First-principles data

[DFT (r2SCAN)] Cs2NaTlF6 in Fm-3m: modulus of rigidity = 21.1 GPa, Young's modulus = 53.7 GPa, Poisson's ratio = 0.27, crystal density = 5.55 g/cm³, bulk modulus = 39.4 GPa, universal anisotropy = 0.00
[DFT (r2SCAN)] CuNb3O8 in P21/c: modulus of rigidity = 55.0 GPa, Young's modulus = 146 GPa, Poisson's ratio = 0.33, crystal density = 5.63 g/cm³, bulk modulus = 138 GPa, universal anisotropy = 0.14
[DFT (r2SCAN)] KAlMo2O8 in P-3m1: modulus of rigidity = 30.8 GPa, Young's modulus = 75.0 GPa, Poisson's ratio = 0.22, crystal density = 3.42 g/cm³, bulk modulus = 34.0 GPa, universal anisotropy = 1.4; vs experiment: density = 3.42 g/cm³ (directly measured density)
[r2SCAN+rVV10] K2Sc2NpSe6 in C2/m: modulus of rigidity = 21.4 GPa, Young's modulus = 53.4 GPa, Poisson's ratio = 0.25, crystal density = 4.60 g/cm³, bulk modulus = 34.3 GPa, universal anisotropy = 0.83
[DFT (r2SCAN)] Ba5Au2O8 in I4/mmm: modulus of rigidity = 34.3 GPa, Young's modulus = 91.3 GPa, Poisson's ratio = 0.33, crystal density = 7.63 g/cm³, bulk modulus = 88.9 GPa, universal anisotropy = 2.0
[r2SCAN+rVV10] Cs2Pd3S4 in Fmmm: modulus of rigidity = 13.4 GPa, Young's modulus = 34.9 GPa, Poisson's ratio = 0.30, crystal density = 5.08 g/cm³, bulk modulus = 26.0 GPa, universal anisotropy = 0.86; vs experiment: Cs2Pd3S4 (C2/m): density = 4.93 g/cm³ (pycnometry)
[DFT (r2SCAN)] Ni5Zn2Sb in I4/mmm: modulus of rigidity = 70.2 GPa, Young's modulus = 186 GPa, Poisson's ratio = 0.33, crystal density = 9.38 g/cm³, bulk modulus = 177 GPa, universal anisotropy = 0.81
[DFT (r2SCAN)] Zr3Ti2 in C2/c: modulus of rigidity = 38.1 GPa, Young's modulus = 101 GPa, Poisson's ratio = 0.33, crystal density = 5.83 g/cm³, bulk modulus = 100 GPa, universal anisotropy = 0.10; vs experiment: Ti0.4Zr0.6 (alloy, P63/mmc): shear modulus = 33.3 GPa (298 K, ultrasonic sound velocities), Young's modulus = 89.5 GPa (298 K, ultrasonic sound velocities), Poisson's ratio = 0.343 (298 K, ultrasonic sound velocities)
[DFT (r2SCAN)] V4CrIr in Cmmm: modulus of rigidity = 112 GPa, Young's modulus = 281 GPa, Poisson's ratio = 0.25, crystal density = 9.51 g/cm³, bulk modulus = 187 GPa, universal anisotropy = 0.12
[DFT (r2SCAN)] NbRhPt in Cmcm: modulus of rigidity = 94.5 GPa, Young's modulus = 251 GPa, Poisson's ratio = 0.33, crystal density = 14 g/cm³, bulk modulus = 244 GPa, universal anisotropy = 0.82
[r2SCAN+rVV10] La3Sb2Te in P-3m1: modulus of rigidity = 32.4 GPa, Young's modulus = 82.0 GPa, Poisson's ratio = 0.26, crystal density = 6.32 g/cm³, bulk modulus = 58.2 GPa, universal anisotropy = 1.9
[r2SCAN+rVV10] OsBr4 in Pbca: modulus of rigidity = 11.0 GPa, Young's modulus = 27.3 GPa, Poisson's ratio = 0.24, crystal density = 6.13 g/cm³, bulk modulus = 16.7 GPa, universal anisotropy = 0.60
[DFT (r2SCAN)] IrNb3(PO4)6 in R3: modulus of rigidity = 42.4 GPa, Young's modulus = 104 GPa, Poisson's ratio = 0.22, crystal density = 3.64 g/cm³, bulk modulus = 61.8 GPa, universal anisotropy = 1.3
[DFT (r2SCAN)] GeSi7 in P-43m: modulus of rigidity = 67.3 GPa, Young's modulus = 163 GPa, Poisson's ratio = 0.21, crystal density = 2.73 g/cm³, bulk modulus = 93.9 GPa, universal anisotropy = 0.24
[DFT (r2SCAN)] Sr3Au2Si4 in C2/m: modulus of rigidity = 39.8 GPa, Young's modulus = 99.8 GPa, Poisson's ratio = 0.25, crystal density = 5.91 g/cm³, bulk modulus = 65.0 GPa, universal anisotropy = 0.31
[DFT (r2SCAN)] ZrTi2O6 in P1: modulus of rigidity = 67.8 GPa, Young's modulus = 180 GPa, Poisson's ratio = 0.33, crystal density = 4.79 g/cm³, bulk modulus = 161 GPa, universal anisotropy = 1.2; vs experiment: ZrTi2O6 (srilankite, Pbcn): density = 4.77 g/cm³
[DFT (r2SCAN)] Sc6Te3Se2S in C2/m: modulus of rigidity = 45.5 GPa, Young's modulus = 114 GPa, Poisson's ratio = 0.25, crystal density = 5.20 g/cm³, bulk modulus = 74.9 GPa, universal anisotropy = 0.40
[DFT (r2SCAN)] LaIrPtIn5 in Imm2: modulus of rigidity = 36.6 GPa, Young's modulus = 96.7 GPa, Poisson's ratio = 0.32, crystal density = 10 g/cm³, bulk modulus = 89.6 GPa, universal anisotropy = 0.18
[DFT (r2SCAN)] Mg4IrPt3 in P4/mmm: modulus of rigidity = 59.2 GPa, Young's modulus = 156 GPa, Poisson's ratio = 0.32, crystal density = 12 g/cm³, bulk modulus = 142 GPa, universal anisotropy = 2.0
[DFT (r2SCAN)] Sc4PdPtCu2 in R-3m: modulus of rigidity = 41.0 GPa, Young's modulus = 110 GPa, Poisson's ratio = 0.34, crystal density = 7.27 g/cm³, bulk modulus = 116 GPa, universal anisotropy = 0.16
[r2SCAN+rVV10] BaMgGeS4 in P21/m: modulus of rigidity = 21.0 GPa, Young's modulus = 53.3 GPa, Poisson's ratio = 0.27, crystal density = 3.57 g/cm³, bulk modulus = 37.3 GPa, universal anisotropy = 0.84
[DFT (r2SCAN)] SrCaNi2P2 in P-3m1: modulus of rigidity = 48.1 GPa, Young's modulus = 122 GPa, Poisson's ratio = 0.27, crystal density = 4.53 g/cm³, bulk modulus = 87.2 GPa, universal anisotropy = 0.18
[DFT (r2SCAN)] LaY3Cu4 in P4/mmm: modulus of rigidity = 31.6 GPa, Young's modulus = 82.4 GPa, Poisson's ratio = 0.30, crystal density = 6.33 g/cm³, bulk modulus = 69.4 GPa, universal anisotropy = 0.03
[DFT (r2SCAN)] Ba2IrNbO6 in Fm-3m: modulus of rigidity = 92.8 GPa, Young's modulus = 239 GPa, Poisson's ratio = 0.29, crystal density = 8.16 g/cm³, bulk modulus = 186 GPa, universal anisotropy = 0.24
[DFT (r2SCAN)] Nb6WIn in Pm-3: modulus of rigidity = 74.8 GPa, Young's modulus = 198 GPa, Poisson's ratio = 0.32, crystal density = 9.81 g/cm³, bulk modulus = 186 GPa, universal anisotropy = 0.27
[DFT (r2SCAN)] MgCu2Si in Cmcm: modulus of rigidity = 33.3 GPa, Young's modulus = 89.1 GPa, Poisson's ratio = 0.34, crystal density = 5.18 g/cm³, bulk modulus = 91.0 GPa, universal anisotropy = 1.3
[DFT (r2SCAN)] Y2Pt3Cu in P63/mmc: modulus of rigidity = 64.0 GPa, Young's modulus = 169 GPa, Poisson's ratio = 0.32, crystal density = 12.7 g/cm³, bulk modulus = 156 GPa, universal anisotropy = 0.59
[DFT (r2SCAN)] Dy3CuSnS7 in P63: modulus of rigidity = 31.2 GPa, Young's modulus = 80.8 GPa, Poisson's ratio = 0.29, crystal density = 5.82 g/cm³, bulk modulus = 64.9 GPa, universal anisotropy = 0.30; vs experiment: density = 5.9 g/cm³ (hexagonal, calculated from X-ray cell)
[DFT (r2SCAN)] KTe3O6F in R-3: modulus of rigidity = 16.3 GPa, Young's modulus = 42.3 GPa, Poisson's ratio = 0.30, crystal density = 4.89 g/cm³, bulk modulus = 28.1 GPa, universal anisotropy = 2.3
[r2SCAN+rVV10] Ba11Cd6Sb12 in C2/m: modulus of rigidity = 22.7 GPa, Young's modulus = 56.0 GPa, Poisson's ratio = 0.23, crystal density = 5.78 g/cm³, bulk modulus = 34.3 GPa, universal anisotropy = 0.13
[DFT (r2SCAN)] CuNiAsS2 in Cmc21: modulus of rigidity = 42.8 GPa, Young's modulus = 113 GPa, Poisson's ratio = 0.32, crystal density = 5.43 g/cm³, bulk modulus = 107 GPa, universal anisotropy = 0.81
[DFT (r2SCAN)] CuZnGa2 in P21/m: modulus of rigidity = 17.5 GPa, Young's modulus = 49.2 GPa, Poisson's ratio = 0.41, crystal density = 7.28 g/cm³, bulk modulus = 88.0 GPa, universal anisotropy = 23